DFT results

| Compound | Symmetry | Case | Theory | Result | measured |
|---|---|---|---|---|---|
| FeCo6Pt7 | #12 | biaxially strained by +2% in the (001) plane | GGA-PBEsol | lattice constant a 8.416 Å; lattice constant b 3.836 Å; lattice constant c 11.64 Å; density 15.86 g/cm³; mean distance to the nearest neighbour 2.599 Å; shortest distance from Co to its first shell of neighbours 2.596 Å | - |
| LaLi3Al2 | #191 | uniaxial strain ∥ [11-20]: +1% | r²SCAN | lattice constant a 5.419 Å; lattice constant c 4.812 Å; density 2.834 g/cm³; mean distance to the nearest neighbour 2.814 Å; shortest distance from Al to its first shell of neighbours 2.802 Å; longest distance from Al to its first shell of neighbours 3.316 Å | - |
| ordered HfTaTe0.25Se0.75 | #107 | - | r2SCAN+D3(BJ) | lattice constant a 4.962 Å; lattice constant c 20.14 Å; density 12.07 g/cm³; mean distance to the nearest neighbour 2.758 Å | - |
| BaCrO4 | I41/a | - | HSE06 | lattice constant a 5.344 Å; lattice constant c 13.22 Å; density 4.458 g/cm³; mean distance to the nearest neighbour 1.825 Å; shortest distance from Ba to its first shell of neighbours 2.792 Å; longest distance from Ba to its first shell of neighbours 2.804 Å | BaCrO4 (phase not stated): density = 4.498 g/cm³ (288 K, orthorhombic) |
| C3Cl3N3 | C2/c | at 4 GPa | HSE06+D3 | lattice constant a 12.43 Å; lattice constant b 7.107 Å; lattice constant c 6.861 Å; density 2.344 g/cm³; mean distance to the nearest neighbour 1.442 Å; shortest distance from N to its first shell of neighbours 1.320 Å | - |
| CuInTe2 | #31 | - | r²SCAN | lattice constant a 4.426 Å; lattice constant b 8.871 Å; lattice constant c 6.210 Å; density 5.906 g/cm³; mean distance to the nearest neighbour 2.634 Å; shortest distance from Cu to its first shell of neighbours 2.575 Å | CuInTe2 (chalcopyrite, I-42d): density = 6.1 g/cm³ |
| C3FBrTe3 | P21/c | at 4 GPa | HSE06+D3 | lattice constant a 3.946 Å; lattice constant b 11.38 Å; lattice constant c 14.70 Å; density 5.245 g/cm³; mean distance to the nearest neighbour 1.750 Å; mean distance from the F site to its first shell of neighbours 1.332 Å | - |
| ordered NbMo0.5W0.5PtAl5 | #42 | - | r²SCAN | lattice constant a 7.413 Å; lattice constant b 7.558 Å; lattice constant c 17.44 Å; density 7.650 g/cm³; mean distance to the nearest neighbour 2.654 Å; shortest distance from W to its first shell of neighbours 2.662 Å | - |
| TlI-type SnS | - | biaxially strained by -1% in the (010) plane | r²SCAN | lattice constant a 4.046 Å; lattice constant b 11.86 Å; lattice constant c 4.048 Å; density 5.156 g/cm³; mean distance to the nearest neighbour 2.579 Å; shortest distance from Sn to its first shell of neighbours 2.579 Å | unstrained SnS (Pnma): density = 5.08 g/cm³ (288 to 298 K) |
| ordered Zr0.75Ti0.25O2 | #121 | biaxially strained by -0.8% in the (001) plane | HSE06 | lattice constant a 4.986 Å; lattice constant c 10.48 Å; density 5.731 g/cm³; mean distance to the nearest neighbour 1.967 Å; shortest distance from Ti to its first shell of neighbours 1.840 Å; longest distance from Ti to its first shell of neighbours 1.840 Å | - |
| SeS | #1 | biaxially strained by +1% in the (001) plane | HSE06+D3 | lattice constant a 4.646 Å; lattice constant b 4.701 Å; lattice constant c 9.224 Å; density 3.119 g/cm³; mean distance to the nearest neighbour 2.144 Å; shortest distance from S to its first shell of neighbours 2.032 Å | unstrained SeS (phase not stated): density = 3.056 g/cm³ (273 K) |
| scheelite-type YVO4 | - | - | HSE06 | lattice constant a 5.019 Å; lattice constant c 11.20 Å; density 4.799 g/cm³; mean distance to the nearest neighbour 1.819 Å; shortest distance from O to its first shell of neighbours 1.712 Å; longest distance from O to its first shell of neighbours 1.712 Å | a = 5.032, c = 11.233 Å (powder, synchrotron X-ray diffraction); YVO4 (I41/amd): density = 4.22 g/cm³ (298 K) |